First-principles data

Compound; Symmetry; Functional; Site-resolved spin magnetic moment of Gd [Bohr magnetons]; observed
gadolinium nitride; Fm3̄m; DFT (LDA); 6.83; GdN (Fm-3m): ordered moment 7 μB (film, 79.4 nm, for Gd, SQUID saturation magnetisation)